Computed values

compound  space group  case  experiment  method  computed energy gap [eV]
TiNbAl6  Cmme  -  -  LAK  0.00
CrSiO3  Pmma  on the lattice of ZnSiO3  -  HSE06 hybrid DFT  2.92
TiNb4N5  C2/m  -  -  DFT-LDA  0.00
NaUO4  R-3m  -  -  MS-PBEl  0.00
CsRbNa2Cd2O4  C2  -  -  r2SCAN meta-GGA  1.81
Zr4Pt4SnGeSi2  Pm  -  -  evGW@r2SCAN  1.57
C6H12Cl2HgN4S3  P-1  -  -  DD-r2SCANH  4.70
B2 caesium bromide  -  under biaxial strain of -2.4% in the (110) plane  unstrained CsBr (CsCl type, Pm-3m): band gap 7.3 eV (mostly low-temperature values)  vdW-DF2  4.14
C4H16Cl6N2Pt  Immm  -  -  r2SCAN+D3(BJ)  2.47
c-elemental silicon  -  -  band gap 1.1 eV (diamond cubic)  HSE06@PBE  1.13
CdS  Cmcm  -  CdS (P63mc): band gap 2.42 eV  HSE06 hybrid DFT  1.19
Ba2SiGeTe6  P1  -  -  HSE06 hybrid DFT  1.44